MACE-MPA-0 (machine-learned potential) predicts that CoIrNiSi6 (P3m1) has an isotropic shear modulus μ (Hill approximation) of 44.44 GPa, a polycrystalline Young's modulus (Hill) of 122.9 GPa, a single-crystal elastic constant C11 of 229.1 GPa, a single-crystal elastic constant C12 of 138.8 GPa, a single-crystal elastic constant C13 of 144.4 GPa and a single-crystal elastic constant C33 of 264.1 GPa.

BEEF-vdW gives NbVN (P4/nmm) a mean atomic volume of 12 Å^3/atom.

r²SCAN predicts that Co₄Cu (I4/m) has a density of electronic states g(E) within roughly 0.2 eV on either side of the Fermi level of 0.788 states/eV per atom, a DOS spin polarization near E_F of -67.55 % and a largest atomic spin magnetic moment of 1.880 μ_B.

PBEsol gives CsRbMnF5 (Pmmm) a mean atomic volume of 20 Å^3/atom.

r²SCAN predicts that HfPt₆Ag (Cmmm) (ordered variant in Cmmm) has a density of electronic states g(E) within roughly 0.4 eV on either side of the Fermi level of 0.771 states/eV per atom and a total energy with respect to the P4/mmm-ordered phase of 32.52 meV atom⁻¹.

BEEF-vdW gives CoGaGe (Pnma) (biaxial ε_∥ = -1.5%, (001) plane) a density of electronic states g(E) within roughly 0.4 eV on either side of the Fermi level of 0.631 states/eV per atom, an energy relative to the unstrained structure of 3.544 meV atom⁻¹ and an average in-plane stress (tensile positive) of -2.279 GPa.

r²SCAN predicts that Ag₂HfSO₆ (Fm-3m) has a calculated lowest direct band-gap energy E_dir of 2.810 eV.

PBEsol gives Zn₂Hg₂Se₃S (Pm) an incompressibility of 60 GPa.

PET-MAD-S 1.6 (machine-learned potential) gives ScZr₂Rh₄Zn (R-3m) a single-crystal elastic constant C11 of 223.6 GPa, a single-crystal elastic constant C12 of 129.8 GPa, a single-crystal elastic constant C13 of 112.2 GPa, a single-crystal elastic constant C33 of 241.9 GPa and a single-crystal elastic constant C44 of 8.16 GPa.

r²SCAN gives MnFe2PtPd2 (C2/m) (on the lattice of MnFe2PtNi2) a magnetic moment per atom of 1.8 μB per atom.

DD-RSH-CAM predicts that cubic double perovskite Sr₂AlTaO₆ has a calculated electronic band gap of 6.4 eV.

r²SCAN+D3(BJ) gives C₄H₁₀N₂O₄ (Pccn) a cell length a of 7.620 Å, a lattice parameter b of 8.540 Å, a c-axis lattice parameter of 10.22 Å, a density of 1.499 g/cm3, an avg. NN distance r_NN of 1.119 Å and a d_min(O–first shell) of 1.247 Å. In the lab, it shows a = 7.782, b = 8.642, c = 10.23 Å (293 K, diffraction, on the paper's own axes).

LDA predicts that ordered BaI₁.₅Br₀.₅ (P-3m1) has a mean atomic volume of 36 Å^3/atom.

PBEsol gives Mg₂Hg₂ZnTe₅ (I-4m2) a calculated lowest direct band-gap energy E_dir of 0.505 eV.

PBEsol gives MnFe14Co (Cmmm) (+1% uniaxial strain along [100]) a mean atomic volume of 11 Å^3/atom.

HSE12s predicts that TaMo₃Ni₂Co₂ (Fmm2) (remark: doubtful: the k-mesh, or the interpolation on it, may be too coarse) has a density of electronic states g(E) within roughly 0.2 eV on either side of the Fermi level of 0.498 states/eV per atom.

HSE06 predicts that Na2SrSe2 (P-3m1) (-2% biaxial strain in the (11-20) plane) has a cell length a of 4.564 Å, a c-axis lattice parameter of 7.377 Å, a density of 3.577 g/cm3, an avg. NN distance r_NN of 2.892 Å, a d_min(Se–first shell) of 2.834 Å and a longest Se bond length in the first coordination shell of 3.178 Å.

r²SCAN gives ordered Sn₀.₅Si₀.₅C₇ (R3m) a ΔE_f of 0.6 eV/atom.

r²SCAN gives Hf₃VC₃N (R3m) a density of 11.59 g/cm3, an avg. NN distance r_NN of 2.217 Å, a cell length a of 3.203 Å, a c-axis lattice parameter of 30.79 Å and an average distance from the Hf site to its 6 nearest neighbors of 2.278 Å.

PBEsol gives ScCr₄C₄ (I4/m) (at p = 2 GPa) a mean atomic volume of 10 Å^3/atom.

rVV10 gives AsSeI (P-1) (in the unit cell of AsSI) a calculated electronic band gap of 0.8 eV.

PBEsol predicts that SrMg5 (P6/mmm) has a lowest optical-branch frequency at the BZ center (negative for an imaginary mode) of 54.37 cm-1.

PET-OMAD-S (machine-learned potential) predicts that LaAu₃As₂ (C2/m) has a ΔE_f of -0.5 eV/atom.

PET-OMat-S (machine-learned potential) predicts that Ba₃MnO₄ (R-3c) has a mean atomic volume of 20 Å^3/atom.

PET-OMat-S (machine-learned potential) predicts that HfZrTi2Pd4Cu4Ga4 (I-42m) (remark: without LO-TO splitting) has a highest-frequency Γ mode without LO–TO splitting of 245 cm-1.

EAM (force field) gives PdAu (R-3m) (biaxial ε_∥ = -3%, (11-20) plane) a mean atomic volume of 16 Å^3/atom.

PBEsol gives AuCo4NiSn2 (Amm2) a calculated electronic band gap of 0.0 eV.

PBEsol gives RhAgRu6 (P2/m) an average distance from the Rh site to its 12 nearest neighbors of 2.713 Å.

PBEsol+DMFT predicts that Sn₃PtNi₁₂ (P4/mmm) has a largest long-lived d-shell local moment in the paramagnetic state of 0.263 μ_B, a max. d-shell μ_inst of 1.038 μ_B and a quasiparticle mass enhancement 1/Z of 1.716.

GLLB-SC gives Na2SeS (P63mc) (+1.6% biaxial strain in the (10-10) plane) a calculated lowest direct band-gap energy E_dir of 2.065 eV.

r²SCAN predicts that Al₃BNP₃ (Cm) has a directionally averaged hole effective mass (harmonic mean) of 0.364 m₀ and a median of the optical transition energies of 5.378 eV.

r²SCAN+D3(BJ) predicts that TiSn₂Pt₂Se₁₀ (C2/m) (at p = 3 GPa) has a density of electronic states g(E) within roughly 0.4 eV on either side of the Fermi level of 0.167 states/eV per atom.